Simulation summary

With DFT (PBEsol), we obtain for the (010) surface of AlBNP (Cm) (4.6 Å film) a density of states within about 0.2 eV of the Fermi level of 0.302 states/eV per atom. With PBE+D3, we obtain for the (11-20) surface of ZnHgSTe (R3m) (8.6 Å film) an ionization potential of 5.38 eV. With PBE0@PBE, we obtain for α-aluminum oxide (R3̄c, #167) a calculated smallest direct gap of 8.471 eV. When it is measured, the band gap is 8.8 eV (α (sapphire)). Calculations on ordered Si₀.₅Ge₀.₅(100) surface (Iba2, #45) (H-capped slab of thickness 6.8 Å) with revPBE yield an ionization potential of 4.17 eV. With DFT (PBEsol), we obtain for a neutral Li-on-Na antisite in Na₂LiSbO₄ (P6̄m2, #187) (biaxial ε∥ = -1%, (0001) plane in the ordered lattice's basis, cell size 32 atoms) a mean outward shift of the defect site's first shell of neighbours of -0.175 Å and a largest shift of a host atom of 0.218 Å. With r2SCAN meta-GGA, we obtain for W₂Ta(101̄0) surface (P3̄m1, #164) (t_film = 3.9 Å) a work function of 4.36 eV. With DFT (PBEsol), we obtain for the (010) surface of NbMo5 (Cmmm) (13.3 Å film) a density of states within about 0.2 eV of the Fermi level of 0.701 states/eV per atom. With r2SCAN meta-GGA, we obtain for ordered PbS₀.₅Se₀.₅(110) surface (P4/mmm, #123) (t_film = 12.2 Å) a calculated band gap of 1.47 eV. Measurements on bulk PbS0.5Se0.5 (alloy, Fm-3m) find a band gap of 0.33 eV (300 K). With DFT (PBEsol), we obtain for Sb incorporated on the As sublattice in ordered Rb₀.₅K₀.₅AsF₆ (P1̄, #2) (1/4 substitution) a lattice constant a of 5.033 Å, a lattice constant b of 5.036 Å, a lattice constant c of 10.09 Å, a mean distance from the doped site to its 6 nearest neighbours of 1.905 Å and a change in volume per atom of 2.162 %. With DFT (PBE), we obtain for a thin film exposing the (112̄0) face of WN (tungsten mononitride) (thickness ≈ 7 Å, Cr substituted for the outermost W) a density of states within about 0.2 eV of the Fermi level of 0.386 states/eV per atom, a spin polarisation near the Fermi level of 58.96 % and a largest spin moment on one atom of 2.281 μB. With PBE+D4, we obtain for In3Se2S (Cm) a calculated band gap of 0.47 eV. Calculations on a 2D sheet of HfVS₄ (C2/m, #12) (1L nanosheet) with r²SCAN+D3(BJ) yield a magnetic moment of 0.17 μB/atom. With r2SCAN meta-GGA, we obtain for In₅P₃Bi₂ (I4̄m2, #119) (remark: doubtful) a density of states within about 0.2 eV of the Fermi level of 0.018 states/eV per atom. With DFT (PBE), we obtain for the (100) surface of ZnSiO3 (C2/m) (11.8 Å film) a calculated band gap of 1.56 eV. With DFT (PBE), we obtain for AgCuIn₆(110) surface (C2/m, #12) (t_film = 11.7 Å) a work function of 3.85 eV. Calculations on SrAg₂As₂(100) surface (P4/nmm, #129) (t_film = 11.0 Å) with revPBE+D3(BJ) yield a surface energy of 1.22 J/m2.